Al3 As2 P1 (I4/mmm)
functional: r²SCAN
density of states within about 0.2 eV of the Fermi level: 0.339 states/eV per atom

Co1 W1 (Pmma), (001) plane strained biaxially by +1.5%
functional: LDA
lowest optical phonon at the zone centre (negative if imaginary): 74.47 cm⁻¹

Ni1 Ru1 W2 (I4/mmm), same cell size and shape as W2RuPt
functional: PBEsol
density of states within about 0.2 eV of the Fermi level: 0.531 states/eV per atom
mean Fermi velocity: 5.774 10⁵ m/s
largest spin moment on one atom: 0.000 μB
Drude plasma energy (mean over directions): 5.908 eV
Drude plasma energy (in the basal plane): 6.162 eV
Drude plasma energy (along c): 5.363 eV

HfScRh2Cu2Si4 (C222)
functional: HSEsol+SOC
density of states within about 0.4 eV of the Fermi level: 0.409 states/eV per atom

Al1 C1 W2 (P63/mmc), -2.25% biaxial (10-10) strain at constant perpendicular cell length
functional: r²SCAN
remark: without LO-TO splitting
highest zone-center phonon: 736 cm-1

α-TiCr2
functional: HSEsol
volume: 12.7 Å³/atom
measured: TiCr2 (P63/mmc): volume 14.05 Å³/atom (diffraction)

Fe1 Ga5 Hf1 (P4/mmm)
functional: PET-OMat-S (machine-learned potential)
formation energy: -0.31 eV/atom

Ti4S3O3 (C2)
functional: HSE06
remark: doubtful
volume: 15.6 Å³/atom

rutile germanium dioxide
functional: vdW-DF-C09
lowest optical phonon at the zone centre (negative if imaginary): 89.39 cm⁻¹

Al1 Ga1 N2 (P3m1)
functional: HSE06
calculated band gap: 4.23 eV

F8 Mg1 Nb1 O2 V1 (Cm)
functional: HSE06+D3(BJ)
lowest optical phonon at the zone centre (negative if imaginary): 50.32 cm⁻¹

C2 Cs1 Na1 (Pmmn)
functional: r²SCAN
calculated band gap: 3.80 eV

Cu2 In1 O4 Y1 (P2/m)
functional: r²SCAN
mean lattice thermal conductivity at 300 K: 12.30 W/(m K)
mean lattice thermal conductivity at 300 K with a single isotope of each element: 12.42 W/(m K)

Ge1 Mg1 S1 Se3 Zn1 (P1)
functional: GW (G0W0 from HSE06)
calculated band gap: 3.25 eV

Mg2LaZn3 (P6/mmm)
functional: PBEsol
elastic constant C33: 128.4 GPa
elastic constant C44: 43.88 GPa
Drude plasma energy (mean over directions): 4.221 eV
Drude plasma energy (in the basal plane): 3.900 eV
Drude plasma energy (along c): 4.800 eV
resistivity times mean free path, ρλ (mean over directions): 15.41 10⁻¹⁶ Ω m²

Ga3Al2N5 (I-4m2), at 2 GPa
functional: PBEsol
lowest optical phonon at the zone centre (negative if imaginary): 138.8 cm⁻¹
mean lattice thermal conductivity at 300 K: 102.3 W/(m K)
lattice thermal conductivity across the c axis at 300 K: 122.5 W/(m K)
mean lattice thermal conductivity at 300 K with a single isotope of each element: 111.9 W/(m K)
measured: Al0.4Ga0.6N (alloy, P63mc): thermal conductivity 25 W/(m K) (300 K, 0.7 um thick HVPE film on sapphire, 3-omega)

PdIn (Pnma)
functional: r²SCAN
remark: without LO-TO splitting
highest zone-center phonon: 186 cm-1

Au1 Ca1 Sn1 Zn2 (I4mm)
functional: SevenNet-l3i5 (machine-learned potential)
lowest optical phonon at the zone centre (negative if imaginary): 29.39 cm⁻¹

Ga6 In2 S1 Se7 (P3m1), (0001) plane strained biaxially by +0.5%
functional: rVV10
volume: 26.7 Å³/atom

Ga1 La1 N1 Si1 (P4/nmm)
functional: r²SCAN+SOC
volume: 17.8 Å³/atom

BaTa2P2 (I4/mmm)
functional: r²SCAN+SOC
density of states within about 0.2 eV of the Fermi level: 0.408 states/eV per atom

Br2 Sr2 Te1 (R-3m)
functional: LDA
volume: 34.4 Å³/atom

LuAgOS (Cmme)
functional: r²SCAN+D3(BJ)
calculated smallest direct gap: 1.667 eV

O2 Rb1 Rh1 (R-3m)
functional: r²SCAN
lowest optical phonon at the zone centre (negative if imaginary): 99.00 cm⁻¹
mean lattice thermal conductivity at 300 K: 26.99 W/(m K)
lattice thermal conductivity across the c axis at 300 K: 35.85 W/(m K)
lattice thermal conductivity along the c axis at 300 K: 9.281 W/(m K)
mean lattice thermal conductivity at 300 K with a single isotope of each element: 27.64 W/(m K)